| Formula | Symmetry | measured | Method | Electronic permittivity by r2SCAN |
|---|---|---|---|---|
| K$_{2}$Pd$_{3}$S$_{4}$ | Fddd, No. 70 | - | DFT-r2SCAN | 6.52 |
| MgHg$_{4}$Te$_{5}$ | I-4, No. 82 | - | DFT-r2SCAN | 12.02 |
| MgHfN$_{2}$ | R-3m, No. 166 | - | DFT-r2SCAN | 7.18 |
| beta-Mg$_{3}$As$_{2}$ | - | - | DFT-r2SCAN | 8.88 |
| BaZr(BO$_{3}$)$_{2}$ | R-3c, No. 167 | - | DFT-r2SCAN | 3.28 |
| hexagonal La2O2S | P-3m1 | electronic permittivity = 4.67 | DFT-r2SCAN | 4.87 |
| FeSi-type RuGe | - | - | DFT-r2SCAN | 42.95 |
| 10H-ZnS | P63mc | ZnS (phase not stated): electronic permittivity = 5.07 (300 K) | DFT-r2SCAN | 5.42 |
| GaPO$_{4}$ | I-4, No. 82 | GaPO4 (P3121): electronic permittivity = 2.57 (optical) | DFT-r2SCAN | 2.37 |
| Bi$_{2}$Ge$_{3}$O$_{9}$ | P6$_{3}$/m, No. 176 | - | DFT-r2SCAN | 3.81 |
| AuScSeS | P3m1, No. 156 | - | DFT-r2SCAN | 10.58 |
| Sr$_{2}$ZnGe$_{2}$OS$_{6}$ | P-42$_{1}$m, No. 113 | - | DFT-r2SCAN | 4.54 |
| HfO2 | P42/nmc | HfO2 (phase not stated): electronic permittivity = 4 (refractive index squared) | DFT-r2SCAN | 4.73 |
| Sr4SnN4 | P-1 | - | DFT-r2SCAN | 5.97 |
| InGa$_{2}$Te$_{3}$ | C2/m, No. 12 | - | DFT-r2SCAN | 8.81 |
| Sr4OF6 | P42/nmc | - | DFT-r2SCAN | 2.30 |
| CdZnTe$_{2}$ | I-42d, No. 122 | - | DFT-r2SCAN | 7.70 |
| anti-bixbyite Mg$_{3}$N$_{2}$ | - | - | DFT-r2SCAN | 4.87 |
| Sc$_{2}$O$_{3}$ | R-3c, No. 167 | Sc2O3 (Ia-3): electronic permittivity = 4 (from n squared) | DFT-r2SCAN | 4.39 |
| MgMo$_{3}$S$_{4}$ | P-1, No. 2 | - | DFT-r2SCAN | 11.49 |
| Bi$_{4}$Se$_{3}$S$_{3}$ | Pmc2$_{1}$, No. 26 | - | DFT-r2SCAN | 13.60 |
| orthorhombic YP$_{5}$O$_{14}$ | - | - | DFT-r2SCAN | 2.61 |
| CuInSiS4 | I-4 | - | DFT-r2SCAN | 6.22 |
| SnGeS$_{3}$ | P2$_{1}$/c, No. 14 | - | DFT-r2SCAN | 7.18 |
| ScAlO$_{3}$ perovskite | - | - | DFT-r2SCAN | 4.11 |
| CaAl$_{2}$P$_{2}$ | P6$_{3}$/mmc, No. 194 | - | DFT-r2SCAN | 9.14 |
| Ba$_{5}$Bi$_{2}$O$_{2}$ | P4/mmm, No. 123 | - | DFT-r2SCAN | 8.31 |
| In$_{3}$GaP$_{4}$ | I-42m, No. 121 | - | DFT-r2SCAN | 9.59 |
| Sc4As2O9 | P1 | - | DFT-r2SCAN | 3.92 |
| gamma-Ge3N4 | Fd-3m | - | DFT-r2SCAN | 6.31 |
| Sr4Al6WO16 | I-43m | - | DFT-r2SCAN | 2.61 |
| Mg3CdS4 | Pmn21 | - | DFT-r2SCAN | 4.11 |